Computed values

- rock-salt SnTe (Fm-3m): PET-OMAD-S (machine-learned potential) volume 31.0 Å³/atom [experimental value: volume 31.55 Å³/atom (diffraction)]
- fcc Ca (Fm-3m): PET-OMat-S (machine-learned potential) volume 42.0 Å³/atom [experimental value: volume 43.63 Å³/atom (299 K, diffraction)]
- rhombohedral ordered Ge₀.₆Si₀.₄ (R3m), (100) in-plane biaxial strain of +3%: Tersoff (force field) volume 22.5 Å³/atom
- trigonal ordered Sn₀.₁₂₅Ge₀.₂₅Si₀.₆₂₅ (P3m1), pressure: 2 GPa: DFT-LDA volume 21.0 Å³/atom
- rhombohedral Sb (R-3m), +1.2% uniaxial strain along [0001]: GGA-PBE volume 31.8 Å³/atom [experimental value: unstrained Sb (R-3m): volume 30.14 Å³/atom (diffraction)]
- 1T-stannic selenide (P3̄m1): SevenNet-l3i5+D3(BJ) (machine-learned potential) volume 26.2 Å³/atom [experimental value: volume 25.73 Å³/atom (diffraction)]
- Au5Pb2O6 (P-31m): DFT-LDA volume 15.0 Å³/atom
- orthorhombic PtPdSTe (Pmm2): SevenNet-0 (machine-learned potential) volume 23.0 Å³/atom